Within PBE, orthorhombic W2YB6 (Immm, No. 71) is found to have a mean atomic volume of 10.4 Å³ per atom. Within r2SCAN, tetragonal TiSrO3 (I4cm, No. 108) is found to have a mean atomic volume of 11.9 Å³ per atom. Experimentally, TiSrO3 (Pm-3m) has a volume of 11.91 Å³/atom (diffraction). hexagonal AuCN (P6mm, No. 183) was studied in r2SCAN, where its mean atomic volume equals 17.4 Å³ per atom. monoclinic Th5As6Br2 (C2, No. 5) was studied in r2SCAN+rVV10, where its net spin moment equals 0.00 μ_B/atom. Within PBEsol, zinc-blende MgTe is found to have an enthalpy of formation of -0.82 eV atom⁻¹. When MgTe (wurtzite, P63mc) is measured, the formation enthalpy is -209.2 kJ/mol, or -1.084 eV/atom (298 K). Within r2SCAN+U, monoclinic FeLiF4 (P2_1/c, No. 14) is found to have a calculated smallest direct band-gap energy E_g,dir of 3.59 eV. orthorhombic PtMo8Ti (Pmma, No. 51) was studied in PBE, where its net spin moment equals 0.00 μ_B/atom. tetragonal Rh3Mn2Ge (I4/mmm, No. 139) was studied in r2SCAN+rVV10, where its enthalpy of formation equals -0.58 eV atom⁻¹. Within r2SCAN, D024 Pd3Zr is found to have a crystallographic density D_x of 10.65 g/cm³, a cohesive energy of 5.34 eV atom⁻¹ and a total density of states (TDOS) at E_F of 0.19 per eV per atom. monoclinic PbCsSb (C2/m, No. 12) was studied in r2SCAN+rVV10, where its net spin moment equals 0.00 μ_B/atom. Within r2SCAN, alpha-Ca3N2 is found to have a mean atomic volume of 18.5 Å³ per atom. tetragonal InAuTe2 (I-42m, No. 121) was studied in r2SCAN+rVV10, where its crystallographic density D_x equals 7.05 g/cm³ and its cohesive energy equals 3.14 eV atom⁻¹.